Simulation summary

According to HSE06, Sr6CaAl4O12Te (P4/mmm) has a computed VBM–CBM gap of 1.50 eV. At the r2SCAN+rVV10 level, the (301) surface of AsS3 (I213) (remark: perhaps lowered by a distortion) shows a surface energy of 0.39 J/m². At the r²SCAN level, Hf2LuCsO6 (R-3) shows an area-weighted mean surface energy from the Wulff construction of 0.49 J/m², a percentage of total facet area from the dominant form in the equilibrium morphology of 56 %, an equilibrium morphology flatness of 3.32, a Wulff shape elongation of 1, a particle sphericity from the Wulff construction of 0.73 and a formation energy of a 5 nm nanoparticle of -3.324 eV/atom. According to the study of adsorption in HSE06 (starting from r2SCAN's structures), the (001) surface plane of NbHf5Sc2N8 (I4/mmm) has a ΔE_ads(CO) at the HSE06 level of -1.43 eV. According to r²SCAN, Sr3Ga3Ge2TaO14 (P321) has a theoretical density of 5.42 g/cm^3, an E_hull (compound itself excluded from the hull) of -19 meV per atom and a cohesive energy of the solid of 5.58 eV/atom. According to r²SCAN, Zr4KN5 (R-3m) has a net magnetic moment μ of 0.00 Bohr magnetons per atom. At the r²SCAN level, cubic Mo4GaS8 shows an E_f of -0.93 eV/atom. When Ni0.75Pd0.25 (alloy, Fm-3m) is measured, the saturation moment per atom is 0.59 μB. At the r²SCAN level, Ni3Pd (P4/mmm) shows a net magnetic moment μ of 0.64 Bohr magnetons per atom. At the r²SCAN level, ordered Mg0.75Zn0.25O (Pm-3m) shows a net magnetic moment μ of 0.00 Bohr magnetons per atom. At the r2SCAN+rVV10 level, the (130) surface of RbGaSe2 (C2/c) shows a surface energy of 0.26 J/m². At the r²SCAN level, Li2TcO3F3 (P31m) shows a net magnetic moment μ of 0.00 Bohr magnetons per atom. According to HSEsol, Sc2SrSe4 (P2/m) has a computed VBM–CBM gap of 1.48 eV. According to r²SCAN, Mg4GeS2 (Fd-3m) has an average volume per atom of 22.5 Å^3/atom. At the r²SCAN level, the (201) surface plane of CoTaB (Pnma) shows a surface energy of 3.33 J/m². At the r²SCAN level, ReMnO5 (C2/c) shows an E_f of -1.76 eV/atom. In experiments on CoSi (P213), the bulk modulus is 207 GPa. According to r²SCAN, CsCl-type CoSi (Pm-3m) has a bulk elastic modulus of 214 GPa. At the r²SCAN level, AlCa6Si2 (Pnma) shows a net magnetic moment μ of 0.00 Bohr magnetons per atom. According to r²SCAN, Pd3Hf3Sb4 (I-43d) has a theoretical density of 10.82 g/cm^3, an E_hull (compound itself excluded from the hull) of 91 meV per atom and a cohesive energy of the solid of 4.79 eV/atom. According to r²SCAN, Zr2YN3 (P4/nmm) has an average volume per atom of 12.8 Å^3/atom. According to r²SCAN, Al2Rh3Ti (P-3m1) has a √⟨v_F²⟩ of 3.16 10⁵ m/s. At the r2SCAN+rVV10 level, the (10-17) surface of SiB6CP6 (R3m) (remark: may be polar) shows a surface energy of 2.84 J/m². At the r²SCAN level, Ta12Na5N20 (C2/m) shows a bulk elastic modulus of 167 GPa. At the r²SCAN level, Pt2Ni2H (R-3m) shows an average volume per atom of 11.0 Å^3/atom. At the r²SCAN level, Au2CdO4 (Fddd) shows a theoretical density of 8.84 g/cm^3 and a cohesive energy of the solid of 3.17 eV/atom. According to r²SCAN, the (103) surface of SrPt5Ge2 (Immm) has an electron work function of 4.25 eV. According to r2SCAN+rVV10, the (011) surface of Pb2Ta2O7 (Ima2) has a surface energy of 1.16 J/m². At the r²SCAN level, Sc2SnS4 (P2/m) shows an average volume per atom of 23.1 Å^3/atom. In experiments on PbS (Fm-3m), the formation enthalpy is -100.4 kJ/mol (298 K). According to rev-vdW-DF2, PbS (lead sulphide) (P6_3/mmc) has an E_f of -0.57 eV/atom. At the r²SCAN level, Co2AgO4 (P2/m) shows a shear modulus of 34 GPa and an elastic modulus (E) of 92 GPa. At the HSE06 level, AlBeCu2LiTe4 (Pnma) shows a computed VBM–CBM gap of 1.27 eV. According to r²SCAN, Zr3S4 (Cmmm) has an average volume per atom of 19.7 Å^3/atom. At the r2SCAN+rVV10 level, VMoAs22Te12Se24 (P1) (remark: the magnetic order is undecided) shows a net magnetic moment μ of 0.08 Bohr magnetons per atom.